First-principles data

Q: What does SevenNet-0 (machine-learned potential) give for Ba4TiSnO8 (barium titanium tin oxide) (space group C2/m)?
A: The heat of formation is -2.70 eV per atom.

Task: estimate the PET-OMat-S (machine-learned potential) result for intermetallic Fe4Co3Ni (space group Im-3m).
Answer: atomic volume 11.5 Å^3/atom

Task: estimate the MACE-MPA-0 (machine-learned potential) result for WCrGe2Si2 (space group Amm2).
Answer: incompressibility 171 GPa

Task: estimate the rSCAN result for GaBNP (space group P-6m2).
Answer: density of states within about 0.2 eV of the Fermi energy 0.238 states/eV per atom

Q: What does HSE06@PBE give for BiSbTe3 (space group Pmc2_1) (biaxially strained by +1.6% in the (001) plane, cell otherwise fixed)?
A: The calculated smallest direct gap is 0.777 eV.

Q: What does DFT (PBE) give for BaAl2HfO6 (barium aluminum hafnium oxide) (space group Imm2)?
A: The atomic volume is 11.3 Å^3/atom.

Task: estimate the GW (G₀W₀@PBE) result for SrPbF4 (strontium lead fluoride) (space group P4/mmm).
Answer: calculated smallest direct gap 7.391 eV

Task: estimate the r2SCAN meta-GGA result for Sc3AlN4 (space group C2/m) (+6.75% shear strain between [100] and [010]) (remark: doubtful).
Answer: CBM effective mass 0.33 m0

Q: What does DFT (PBEsol) give for a two-dimensional crystal of HfSnTe4 (hafnium tin telluride)?
A: The density of states within about 0.2 eV of the Fermi energy is 0.338 states/eV per atom.

Task: estimate the MACE-MPA-0+D3(BJ) (machine-learned potential) result for Mg2Cd4Se3Te3 (space group P3m1).
Answer: heat of formation -0.63 eV per atom

Task: estimate the DFT (PBE) result for intermetallic Fe3RhCo2 (space group Pmma) (uniaxially strained by -0.8% along [001]).
Answer: a-axis lattice constant 5.826 Å, b-axis lattice constant 2.903 Å, lattice parameter c 8.656 Å, mass density 8.808 g/cm^3, mean distance to the closest neighbouring atom 2.483 Å and d_min(Co–first shell) 2.446 Å

Measurements on Sn (I41/amd) find a volume of 27.06 Å³/atom (298 K, diffraction).
Q: What does DFT-LDA give for tin (Sn) (space group P6_3/mmc)?
A: The atomic volume is 34.3 Å^3/atom.

Q: What does r2SCAN meta-GGA give for HfSn3S8 (space group R-3m) (+1% biaxial strain in the (0001) plane) (remark: doubtful)?
A: The hole effective mass (harmonic mean over directions) is 1.038 m0.

Q: What does optB88-vdW give for La2Ru3Pt3B4 (space group P6/mmm) (-2% biaxial strain in the (10-10) plane)?
A: The calculated E_g is 0.00 eV.

Q: What does rev-vdW-DF2 give for ScInN2 (space group Amm2)?
A: The atomic volume is 12.3 Å^3/atom.

Experimentally, unstrained BaF2 (cubic, Fm-3m) has a static permittivity of 7.33 (at 2 MHz).
Task: estimate the DFT (PBE) result for barium fluoride (BaF2) (space group Fm-3m) (keeping the SrF2 lattice).
Answer: static dielectric constant ε_0 5.6

Q: What does DFT-LDA give for Sc2AlIn3N6 (scandium aluminum indium nitride) (space group C2/m) (remark: doubtful)?
A: The CBM effective mass is 0.57 m0.

Task: estimate the rev-vdW-DF2 result for PbSi4CGe4 (space group R3m) (pressurized to 6 GPa).
Answer: volumetric strain -8.916 %

Measurements on unstrained LaIrGe (tI12 (LaPtSi), I41md) find a band gap of 0 eV (a metal, no gap).
Q: What does vdW-DF-cx give for LaIrGe (lanthanum iridium germanide) (space group I4_1md) (keeping the LaAlGe lattice)?
A: The calculated E_g is 0.00 eV.

Task: estimate the PET-MAD-S 1.6 (machine-learned potential) result for LaYP2 (lanthanum yttrium phosphide) (space group P4/mmm).
Answer: c44 41.10 GPa, Poisson's ratio (Voigt–Reuss–Hill average) 0.218, polycrystalline longitudinal sound velocity 5.617 km s⁻¹, shear sound speed (polycrystalline) 3.374 km s⁻¹ and Debye temperature derived from elastic moduli 377.9 K

Q: What does DFT-LDA give for Sb2S2Te (space group I4/mmm) (pressurized to 6 GPa) (remark: doubtful)?
A: The density of states within about 0.2 eV of the Fermi energy is 0.122 states/eV per atom.

Q: What does WC give for InGa2As2P (space group P3m1)?
A: The atomic volume is 24.1 Å^3/atom.

Task: estimate the PET-OMAD-S (machine-learned potential) result for Mo2IrCu (space group Pmm2) (at 8 GPa).
Answer: atomic volume 13.6 Å^3/atom

Q: What does DFT (PBE) give for CeLiBi (space group F-43m)?
A: The net magnetic moment μ is 0.46 Bohr magnetons per atom.